crystal	symmetry	system	functional	result	lab value
Ga2Te3 (gallium sesquitelluride)	Cc, No. 9	-	r²SCAN+rVV10	density 5.56 g/cm³; energy above competing phases -4 meV/atom; cohesive energy 3.10 eV/atom	Ga2Te3 (F-43m): cohesive energy 3.04 eV per atom (heats of formation); Ga2Te3 (α, F-43m): density 5.57 g/cm³ (300 K)
ScZr4Te8	C2/m, No. 12	(001) slab	DFT (r2SCAN)	work function 3.54 eV	-
Ac4N3	R-3m, No. 166	-	the bands' velocities (r²SCAN, with PBEsol's spin-orbit correction)	plasma energy in r2SCAN 2.82 eV	-
orthorhombic distrontium germanide	Pnma, No. 62	-	AMSET without the carriers' screening of phonons (r²SCAN's bands fitted to HSE06's, with spin-orbit coupling)	share of polar phonons in the pure crystal's scattering of holes at 900 K 90 %; ratio of the best axis's peak power factor with holes at 900 K by AMSET to the worst axis's at that doping 2.5; peak power factor with holes at 900 K by AMSET along the best axis 7.6 μW/(cm K²); conductivity with 10¹⁹ holes per cm³ at 900 K by AMSET 7 S/cm; mobility with 10¹⁹ holes per cm³ at 900 K by AMSET 4 cm²/(V s)	-
m-gallium monotelluride	-	-	AMSET (on r²SCAN's bands)	mobility of electrons in the photodiode 194.7 cm²/(V s); mobility of holes in the photodiode 71.3 cm²/(V s)	-
Ag2HgGeSeS3	Cm, No. 8	(11-1) slab	DFT (r2SCAN)	surface energy 0.32 J/m2	-
Ge2Se	Cmcm, No. 63	-	optB86b-vdW	theoretical band gap of a free layer 0.00 eV	-
Ti2NbSn	Fm-3m, No. 225	-	DFT (r2SCAN)	volume 17.8 Å³/atom	-
LuZnPO	R-3m, No. 166	-	AMSET without the carriers' screening of phonons (r²SCAN's bands fitted to HSE06's, with spin-orbit coupling)	mobility of holes at 900 K by AMSET 10 cm²/(V s); peak power factor with holes at 900 K by AMSET 12.6 μW/(cm K²); Seebeck coefficient with 10¹⁹ holes per cm³ at 900 K by AMSET 443 μV/K; peak figure of merit with holes at 900 K for an assumed lattice 0.71; mobility of holes at 900 K by AMSET along the second-best axis 15 cm²/(V s); rate at which polar phonons scatter holes in the pure crystal at 900 K 283.4 per ps	-
Mg2GeO4 (magnesium orthogermanate)	P-3m1, No. 164	(11-21) slab	DFT (r2SCAN)	surface energy 1.36 J/m2	-
LiGaGeO4	Imma, No. 74	temperature: 300	Boltzmann equation in PET-OMat, on a structure that the potential relaxed and DFT didn't	mean lattice thermal conductivity at 300 K by the Boltzmann equation in a learned potential 12.57 W/(m K); lattice thermal conductivity in its best direction at 300 K by the Boltzmann equation in a learned potential 13.11 W/(m K); lattice thermal conductivity in its worst direction at 300 K by the Boltzmann equation in a learned potential 11.75 W/(m K); ratio of the best direction's lattice thermal conductivity to the worst's at 300 K by the Boltzmann equation in a learned potential 1.12; mean lattice thermal conductivity with one isotope of each element at 300 K by the Boltzmann equation in a learned potential 12.84 W/(m K); mean width of the phonons, as a share of their frequency, at 300 K by the Boltzmann equation in a learned potential 1.60 %	-
Dy3SnC	Pm-3m, No. 221	-	DFT (r2SCAN)	density 8.88 g/cm³; energy above competing phases -113 meV/atom; states at Fermi level 0.40 per eV per atom	-
NbRhSi	Pnma	-	DFT (r2SCAN)	density 8.47 g/cm³; energy above competing phases -150 meV/atom; cohesive energy 6.45 eV/atom; states at Fermi level 0.19 per eV per atom	-
SiP4O12	Pbcn, No. 60	-	DFT (r2SCAN)	volume 12.9 Å³/atom	-
argutite (germanium oxide)	-	-	DFT (r2SCAN)	lattice thermal conductivity along a at 300 K by the Boltzmann equation in r2SCAN 39.02 W/(m K); lattice thermal conductivity along b at 300 K by the Boltzmann equation in r2SCAN 39.02 W/(m K); lattice thermal conductivity along c at 300 K by the Boltzmann equation in r2SCAN 62.30 W/(m K); free path beyond which half of the heat is carried at 300 K by the Boltzmann equation in r2SCAN 62.0 nm; mean lattice thermal conductivity with one isotope of each element at 300 K by the Boltzmann equation in r2SCAN 49.36 W/(m K); share of the heat-carrying phonons' scattering that is by four-phonon collisions at 300 K by the Boltzmann equation in r2SCAN 2.4 %	GeO2 (P42/mnm): thermal conductivity 52.9 W/(m K) (film, 1100 nm, along c, 300 K, time-domain thermoreflectance)
Dy3GaO6	Cmc2_1, No. 36	-	r²SCAN, of the electrons alone, at long wavelengths	birefringence 0.038; refractive index 1.973	-
MnBe2	P6_3/mmc, No. 194	-	DFT (r2SCAN)	largest atomic moment 3.08 μB; magnetisation 0.00 T; size of the spin polarisation at Fermi level 0.00 %; lead of parallel spins over the best other order -226 meV per magnetic atom	-
In2GeSe	I-42d, No. 122	-	DFT (r2SCAN)	shear modulus 22 GPa; Young's modulus 57 GPa	-
Ba2PbO3	P-1, No. 2	-	HSE06, with r²SCAN's spin-orbit correction	theoretical band gap in the photodiode 3.61 eV	-
YCu2Ge2	I4/mmm	-	r²SCAN+rVV10	ratio of the second-greatest to the greatest of the three principal plasma energies 1; share of sunlight that a flat surface absorbs 45 %; transmittance of daylight through a film 10 nm thick 30 %; plasmonic quality −ε1/ε2 at 633 nm 0.08; reflectance at 633 nm 51 %; contrast of the reflectance between polarisations at 633 nm 13 points	-
NaLa2RuO6	P21/c	-	DFT (r2SCAN)	shear modulus 55 GPa; Young's modulus 143 GPa	-
Ca6N3IBr2	P-3m1, No. 164	-	DFT (r2SCAN)	shear modulus 39 GPa; Young's modulus 96 GPa	-
Pt3S4	R-3m, No. 166	-	the bands' velocities (r²SCAN, with PBEsol's spin-orbit correction)	plasma energy in r2SCAN 3.16 eV	-
Zr4Co2N	Fd-3m, No. 227	-	DFT (r2SCAN)	volume 16.1 Å³/atom	-
AgIn5Te8	P-42m, No. 111	gap: HSE06, wavelength: 589, thickness: 500	r²SCAN+rVV10 with independent particles and HSE06's gap, at long wavelengths	long-wave refractive index by independent particles 3.02; long-wave birefringence by independent particles 0.048	-
Li2SiSe3	Cmc2_1, No. 36	-	r²SCAN+D4, harmonic	lowest optical phonon at Γ (negative if imaginary) by r2SCAN 54 cm⁻¹; highest phonon at Γ without the LO shift by r2SCAN 477 cm⁻¹; lowest phonon among the waves that double the cell (negative if imaginary) by r2SCAN 35 cm⁻¹; most imaginary phonon (negative, or 0 if there is none) by r2SCAN 0 cm⁻¹; top of the phonon spectrum by r2SCAN 500 cm⁻¹; mean phonon frequency by r2SCAN 232 cm⁻¹	-
TiNb5C5	Cm, No. 8	spin-orbit: if heavy	linear response in r²SCAN	electron-phonon coupling λ 0.39	-
CaCu5	P6/mmm, No. 191	element: Ca	r²SCAN, harmonic	root-mean-square displacement of Ca along one axis at 298 K by r2SCAN 0.101 Å	-
Nb4GaC2	Cmcm	-	DFT (r2SCAN)	net moment 0.00 μB/atom	-
Sc10Ge3Te3	P-62m	-	DFT (r2SCAN)	volume 21.3 Å³/atom	-
In2BiAs	I-42d, No. 122	temperature: 300	Boltzmann equation in PBEsol	mean width of the phonons, as a share of their frequency, at 300 K by the Boltzmann equation in PBEsol 1.71 %; share of the lattice thermal conductivity that is tunnelling between modes at 300 K by the Boltzmann equation in PBEsol 2.05 %	-
CdGeN2 (cadmium germanium nitride)	Pna2_1, No. 33	-	Boltzmann equation in r²SCAN	share of the lattice thermal conductivity that is tunnelling between modes at 300 K by the Boltzmann equation in r2SCAN 0.51 %; ratio of the best direction's lattice thermal conductivity to the worst's at 300 K by the Boltzmann equation in r2SCAN 1.17; lattice thermal conductivity in its worst direction at 300 K by the Boltzmann equation in r2SCAN 23.39 W/(m K); mean width of the phonons, as a share of their frequency, at 300 K by the Boltzmann equation in r2SCAN 0.74 %; mean lattice thermal conductivity in r2SCAN at 300 K 26.1 W/(m K)	-